When C40 chromium disilicide (P6₂22) is calculated with SevenNet-0 (machine-learned potential), the volume is 11.9 Å³ per atom. Experiment gives it a volume of 12.02 Å³/atom (diffraction).
We ran PBE on the neutral O interstitial (Oᵢ) in C₂NbTa (R-3m) (28-atom cell) and found that its largest shift of a host atom is 0.330 Å.
We ran LDA on the (111) surface of Cu2O (Pn-3m) (5.0 Å film) (remark: doubtful: it includes the strain energy of another functional's geometry) and found that its surface energy is 1.13 J/m².
We ran PBEsol on rock-salt gallium monoarsenide (Fm-3m) (remark: doubtful) and found that its density of states within about 0.4 eV of the Fermi level is 0.486 states/eV per atom.
When substitutional I on the Se site (I_Se) (site 2 of 3) in Mo₂S₅Se₃W₂ (P3m1) (16.7% I) is calculated with PBE+D3(BJ), the lattice constant a is 3.205 Å, the lattice constant c is 24.91 Å, the mean distance from the doped site to its 3 nearest neighbours is 2.832 Å and the change in volume per atom is 1.539 %.
We ran rSCAN on a neutral Nb vacancy (V_Nb) in Ge₄MoNb (Pmc2₁) (24-atom cell) and found that its density of states within about 0.4 eV of the Fermi level is 0.360 states/eV per atom.
When a (10-10)-oriented surface of NiAs-type chromium monoantimonide (3.4 Å film) is calculated with r2SCAN+rVV10, the work function is 4.92 eV.
When Al₂As₂GaInSb₂ (Pmm2) is calculated with PBEsol, the density is 4.837 g/cm³, the mean distance to the nearest neighbour is 2.550 Å, the lattice constant a is 4.261 Å, the lattice constant b is 8.499 Å, the lattice constant c is 5.990 Å and the mean distance from In to its 4 nearest neighbours is 2.702 Å.
We ran r²SCAN on a (100)-oriented surface of scandium orthotantalate (ScTaO₄) (I-4m2) (7.8 Å film) and found that its electron affinity is 3.37 eV.
When the (10-10) surface of wurtzite AlN (P63mc) (10.8 Å film) is calculated with vdW-DF-cx, the ionization energy is 5.68 eV. When AlN (P63mc) is measured, the ionisation energy is 9.5 eV (air-exposed epitaxial film, unchanged after sputter and anneal, synchrotron ARUPS).
When Ga6TeSe5 (Cm) is calculated with PBE+D3(BJ), the formation energy is -0.51 eV per atom.
When a slab model of the (10-10) surface of cobalt metal (Co) (about 11 Å thick) is calculated with PBEsol, the density of states within about 0.2 eV of the Fermi level is 0.926 states/eV per atom, the spin polarisation near the Fermi level is -66.50 % and the largest spin moment on one atom is 1.836 μB.
We ran HSE06@PBE on a (11-20)-oriented surface of CCaFKO₃ (P-6m2) (12.9 Å film) and found that its calculated smallest direct gap is 5.631 eV.
When indium gallium zinc oxide (InGaZnO₄) (R3m) is calculated with r²SCAN, the formation energy is -1.88 eV per atom.
We ran LDA on substitutional Ti on the Sc site (Ti_Sc) (site 1 of 2) in AlN₄Sc₃ (R-3m) (1 in 12) (remark: doubtful: it includes the strain energy of another functional's geometry) and found that its substitution energy is 0.11 eV.
When the (100) surface of MnP-type CrP (Pnma) (5.3 Å film) is calculated with r²SCAN (remark: doubtful), the density of states within about 0.2 eV of the Fermi level is 0.981 states/eV per atom.